| Formula | Symmetry | Case | Method | V/N [Å³ per atom] | lab value |
|---|---|---|---|---|---|
| Bi₂MnTe₄ | R3̄m | +1.5% biaxial strain in the (0001) plane | rev-vdW-DF2 | 32 | unstrained Bi2MnTe4 (R-3m): volume 31.69 Å³/atom (diffraction) |
| IrRu₃ | P3̄m1 | +1% biaxial strain in the (11-20) plane | r2SCAN meta-GGA | 14 | - |
| B₄PSb₃ | Cm | - | GGA-PBEsol | 16 | - |
| InBSbAs | Pmm2 | - | GGA-PBEsol | 23 | - |
| Al7P6As | R3m | - | GFN1-xTB (tight binding) | 21 | - |
| Al₂GaScN₄ | Cm | - | GGA-PBEsol | 12 | - |
| CsPbBr3 | I4/mcm | - | CHGNet 0.3.0 (machine-learned potential) | 42 | CsPbBr3 (Pnma): volume 39.66 Å³/atom (293 K, diffraction) |
| GaAl₂SbAs₂ | Immm | at 2 GPa | SevenNet-0 (machine-learned potential) | 20 | - |
| Ga₅InN₆ | Cm | -1.5% biaxial strain in the (001) plane | SevenNet-l3i5 (machine-learned potential) | 12 | - |
| InGa₂PAs₂ | I4̄m2 | - | GGA-PBEsol | 23 | - |
| PtCo₃Fe₂ | Cmmm | -3% biaxial strain in the (001) plane | EAM (force field) | 11 | - |
| PtHgAs₂ | R3m | - | GGA-PBE | 25 | - |
| EuAgSbS3 | P21/c | - | PBE+U | 25 | - |
| InCu₂Ag₃ | P6̄m2 | +1.5% biaxial strain in the (0001) plane | PW91 | 17 | - |
| Pt₃SSe₅ | P3m1 | -1.5% biaxial strain in the (0001) plane | PBE+D3(BJ) | 19 | - |
| Zn₅CdS₄Se₂ | P3m1 | -0.8% uniaxial strain along [1-100] | GGA-PBE | 22 | - |
| ScLaP | I4/mmm | - | GGA-PBEsol | 23 | - |
| Pt2Pd3Ge2Si3 | P3m1 | - | r2SCAN meta-GGA | 17 | - |
| NaS | F-43m | - | SevenNet-l3i5 (machine-learned potential) | 33 | NaS (R-3m): volume 26.23 Å³/atom (diffraction) |
| Zn3In2Si3N8 | Pm | -1% uniaxial strain along [100] | GGA-PBEsol | 11 | - |
| ReZrS₄ | P6̄m2 | - | PBE+D3(BJ) | 19 | - |
| Ga₂In₂PSbAs₂ | C2 | - | SevenNet-0+D3(BJ) (machine-learned potential) | 26 | - |
| α-titanium | - | - | GFN1-xTB (tight binding) | 18 | volume 17.66 Å³/atom (diffraction) |
| Pb2ZrNbO6 | P4/mmm | +3% uniaxial strain along [110] | GGA-PBEsol | 14 | - |
| WTiCP | R3m | +1.2% biaxial strain in the (10-10) plane | PET-MAD-S 1.6 (machine-learned potential) | 13 | - |
| MgFeO2 | P4/mmm | - | PET-OMat-S (machine-learned potential) | 11 | - |
| Ta3NbO10 | Pmm2 | +2% biaxial strain in the (100) plane | GGA-PBEsol | 13 | - |
| YTiO₃ | P3m1 | at 10 GPa | GGA-PBEsol | 11 | YTiO3 (Pnma) at ambient pressure: volume 11.55 Å³/atom (293 K, diffraction) |
| WMoO₅ | I4mm | - | vdW-DF-cx | 18 | - |
| beta-sodium bisulfate | - | - | MACE-MPA-0+D3(BJ) (machine-learned potential) | 12 | - |
| In₃PAsSb | Cm | -2.4% biaxial strain in the (001) plane | GGA-PBEsol | 29 | - |
| scandium aluminate | R3c | - | GGA-PBEsol | 10 | ScAlO3 (Pnma): volume 9.30 Å³/atom (293 K, diffraction) |